compound & space group & theory & result & measured \\
\hline
KAuO & I4/mmm & GGA-PBE & calculated smallest valence-to-conduction band separation at the same k-point 1.65 eV & - \\
calcium cyanamide & I4/mcm & HSE & calculated smallest valence-to-conduction band separation at the same k-point 4.40 eV & - \\
CaBeB$_{2}$C & Pnma & HSE & calculated smallest valence-to-conduction band separation at the same k-point 1.02 eV & - \\
LiNbN$_{2}$ & R-3m & HSE & calculated smallest valence-to-conduction band separation at the same k-point 2.29 eV & - \\
Na$_{6}$O$_{2}$Se & Fm-3m & HSE & calculated smallest valence-to-conduction band separation at the same k-point 1.84 eV & - \\
Tl2SnS3 & C2/m & HSE & calculated smallest valence-to-conduction band separation at the same k-point 1.56 eV & band gap 1.44 eV (monoclinic) \\
NaNbTe2 & P63/mmc & HSE & calculated smallest valence-to-conduction band separation at the same k-point 1.18 eV & - \\
(C$_{4}$H$_{4}$N$_{2}$)(Br$_{2}$) & Immm & r2SCAN+D4 & calculated smallest valence-to-conduction band separation at the same k-point 2.86 eV & - \\
Zn$_{3}$H$_{2}$Cl$_{4}$ & C222 & HSE & calculated smallest valence-to-conduction band separation at the same k-point 5.70 eV & - \\
Cs$_{2}$AuCl & P4/mmm & HSE & calculated smallest valence-to-conduction band separation at the same k-point 3.14 eV & - \\
Na$_{2}$AgTaTe$_{4}$ & P-42m & HSE & calculated smallest valence-to-conduction band separation at the same k-point 2.38 eV & - \\
RbMo3O9 & C2/m & r2SCAN+rVV10 & calculated smallest valence-to-conduction band separation at the same k-point 0.76 eV & - \\
germanium(IV) nitride & P6$_{3}$/mmc & HSE & calculated smallest valence-to-conduction band separation at the same k-point 2.19 eV & - \\
LiTlO & R-3m & HSE & calculated smallest valence-to-conduction band separation at the same k-point 2.04 eV & - \\
KCdI3 & Pnma & r²SCAN & calculated smallest valence-to-conduction band separation at the same k-point 1.79 eV & - \\
WO3 & Pnma & HSE & calculated smallest valence-to-conduction band separation at the same k-point 3.57 eV & WO3 (P21/c): smallest direct gap 3.5 eV (direct optical gap, photoelectrochemical) \\
lithium metagermanate & C2/m & r²SCAN & calculated smallest valence-to-conduction band separation at the same k-point 5.50 eV & Li2GeO3 (Cmc21): optical gap 6.0 eV \\
mercury(II) bromide & Cmc2$_{1}$ & HSE & calculated smallest valence-to-conduction band separation at the same k-point 3.28 eV & band gap 3.5 eV \\
defect chalcopyrite mercury gallium telluride & - & HSEsol & calculated smallest valence-to-conduction band separation at the same k-point 1.51 eV; calculated band gap including spin-orbit coupling 1.19 eV; mass density 6.45 g/cm³; formation energy ΔE$_{cp}$ relative to the most competing phases -21 meV/atom & density 6.42 g/cm³ (direct experimental density, not x-ray) \\
CsYb$_{2}$I$_{5}$ & I4/mcm & HSE & calculated smallest valence-to-conduction band separation at the same k-point 3.21 eV & - \\
Hf$_{2}$TiO$_{6}$ & Pca2$_{1}$ & HSE & calculated smallest valence-to-conduction band separation at the same k-point 4.44 eV; calculated band gap including spin-orbit coupling 4.44 eV; mass density 8.49 g/cm³; formation energy ΔE$_{cp}$ relative to the most competing phases 31 meV/atom & - \\
LiCuSe & P4/nmm & HSE & calculated smallest valence-to-conduction band separation at the same k-point 1.76 eV; mass density 5.18 g/cm³ & - \\
NiOs$_{2}$O$_{6}$ & P-31c & r²SCAN & calculated smallest valence-to-conduction band separation at the same k-point 0.45 eV & - \\
Tl$_{2}$Ag$_{2}$TiS$_{4}$ & I-42m & HSE & calculated smallest valence-to-conduction band separation at the same k-point 2.86 eV & - \\